DFT results

[DFT-r2SCAN] tetragonal BiMgRb (space group P4/nmm, tetragonal) (remark: without LO-TO splitting): top zone-centre optical mode = 245 cm-1
[SCAN0] trigonal GaInN3Sc (space group P3m1, trigonal): calculated direct gap Eg,dir = 3.852 eV
[DFT-HSE06] orthorhombic BeCdSe2 (space group Pmc21, orthorhombic): electron effective mass m* = 0.17 mₑ
[DFT-PBEsol] tetragonal AlAs3Ga2 (space group I-4m2, tetragonal), ε_biax = +2% in the (001) plane: wavenumber of the lowest-lying optical phonon at the Brillouin zone centre (negative if imaginary) = 74.62 cm-1, isotropic average of the lattice thermal conductivity tensor at room temperature = 28.08 W/m-K, basal-plane (⊥ c) lattice thermal conductivity at room temperature = 31.18 W/m-K, κl,avg (300 K, no isotope scattering) = 28.48 W/m-K
[DFT-r2SCAN] rhombohedral Cu3Sc4 (space group R-3m, rhombohedral), at the lattice parameters of Sc4Ir3: average distance from each atom to its closest neighbor = 2.749 Å, mean distance between the copper site and the 8 closest atoms = 2.779 Å
[DFT-PBEsol] rhombohedral GeLiNO (space group R3m, rhombohedral): static relative permittivity = 8.1
[DFT-PBEsol] Ba4Pb3O10 (space group I4/mmm): c33 = 203.7 GPa, c44 = 47.77 GPa, νH = 0.273, longitudinal sound velocity vl (polycrystalline) = 4.795 km s⁻¹, S-wave velocity of the polycrystalline material = 2.682 km s⁻¹, θD from elastic constants = 349.8 K
[vdW-DF-cx] Rb2NaLiS2 (space group P-4m2), on the lattice of K2NaLiS2: calculated energy band gap = 3.01 eV
[DFT-PBEsol] tetragonal Ba2F6Mg (space group I4/mmm, tetragonal), ε_biax = +0.75% in the (001) plane: volume per atom = 14.7 Å^3/atom
[DFT-PBEsol] tetragonal BCaLiN2 (space group I-4m2, tetragonal): K0 = 64 GPa
[PBE0] tetragonal O5SW2 (space group P4mm, tetragonal), ε_biax = +1% in the (110) plane: wavenumber of the lowest-lying optical phonon at the Brillouin zone centre (negative if imaginary) = -50.53 cm-1
[DFT-PBEsol] Cd2Hg3Te5 (space group R3m): wavenumber of the lowest-lying optical phonon at the Brillouin zone centre (negative if imaginary) = 16.64 cm-1
[DFT-PBEsol] Mn2FeGa (space group F-43m), -1% biaxial strain in the (001) plane (remark: doubtful): average DOS within approximately ±0.2 eV of the Fermi level = 0.969 states/eV per atom, mean Fermi speed = 1.331 10⁵ m/s, spin polarisation near the Fermi level = 88.22 %, highest spin magnetic moment among all atomic sites = 2.511 μB, energy relative to the unstrained structure = 0.971 meV/atom, mean biaxial stress (tension positive) = -1.476 GPa
[DFT (LDA)] monoclinic RuTaW2 (space group C2/m, monoclinic) (remark: doubtful: it includes the strain energy of another functional's geometry): formation energy from the elements = 0.02 eV per atom
[G0W0+BSE] trigonal CaSr2Te3 (space group P-3m1, trigonal): real part of the complex refractive index at 589 nm with excitonic effects = 2.621
[rMS-RPBEl] tetragonal O4ScSr2 (space group I4/mmm, tetragonal): formation energy from the elements = -2.62 eV per atom
[DFT-r2SCAN] hexagonal Ni2Zn3Zr (space group P6/mmm, hexagonal) (remark: without LO-TO splitting): top zone-centre optical mode = 338 cm-1
[DFT-PBEsol] rhombohedral F6PdRu (space group R-3, rhombohedral), ε_biax = -1% in the (0001) plane (remark: doubtful: a missing or small moment may come from starting with too little spin, or none): spin polarisation near the Fermi level = 14.22 %
[DFT-PBEsol] orthorhombic CKN (space group Pmmn, orthorhombic), strained +2.25% in shear between [001] and [100]: static relative permittivity = 4.9; vs measured: unstrained CKN (Fm-3m): static permittivity 6.15 (298 K, at 2 MHz)
[PET-MAD-S 1.6 (machine-learned potential)] rhombohedral ordered InP0.4Sb0.6 (space group R3m, rhombohedral): c44 = 19.93 GPa, νH = 0.304, empirically predicted hardness HV = 3.358 GPa, longitudinal sound velocity vl (polycrystalline) = 3.841 km s⁻¹, S-wave velocity of the polycrystalline material = 2.038 km s⁻¹, θD from elastic constants = 215.8 K
[SCAN+rVV10] CdZn4S4Se (space group I-4m2): hole eff. mass (directional harmonic avg.) = 0.377 mₑ
[PET-MAD-S 1.6 (machine-learned potential)] hexagonal C2Ta (space group P6/mmm, hexagonal) (remark: doubtful: it relaxed to a cell whose proportions differ from the given one's by over 8%): volume per atom = 8.5 Å^3/atom
[DFT (LDA)] orthorhombic ordered In0.5Al0.5S (space group Ima2, orthorhombic): hole eff. mass (directional harmonic avg.) = 0.459 mₑ
[HISS] monoclinic O3Y2 (space group C2/m, monoclinic): volume per atom = 13.4 Å^3/atom; vs measured: O3Y2 (Ia-3): volume 14.87 Å³/atom (diffraction)
[SevenNet-l3i5 (machine-learned potential)] tetragonal IrMo2Nb (space group P42/mmc, tetragonal): G_Hill = 77.59 GPa, Young's modulus (Voigt–Reuss–Hill average) = 212.0 GPa, c11 = 416.4 GPa, c12 = 240.2 GPa, c13 = 173.1 GPa, c33 = 383.8 GPa
[DFT-r2SCAN] stannite Cu2SiTe4Zn, ε_biax = -2.4% in the (100) plane: volume per atom = 26.0 Å^3/atom
[DFT-PBEsol] orthorhombic AlSi3Y2 (space group Imm2, orthorhombic): volume per atom = 19.3 Å^3/atom
[DFT-PBEsol] rhombohedral Al3Ti2W (space group R-3m, rhombohedral) (remark: without LO-TO splitting): top zone-centre optical mode = 557 cm-1
[DFT-HSE06] InAl5As3Sb3 (space group P3m1), -0.5% biaxial strain in the (11-20) plane: calculated energy band gap = 1.06 eV
[r²SCAN+D3(BJ)] monoclinic H2S3SeY2 (space group Pm, monoclinic): volume per atom = 21.9 Å^3/atom
[DFT-PBEsol] tetragonal ordered Ga0.5Al0.5N (space group P4/mmm, tetragonal), under uniaxial strain of +3% in the [100] direction: static relative permittivity = 39.0
[DFT (LDA)] monoclinic ordered Sr0.5Ca0.5PbTe0.5S1.5 (space group Pm, monoclinic) (remark: doubtful: it includes the strain energy of another functional's geometry): formation energy from the elements = -1.27 eV per atom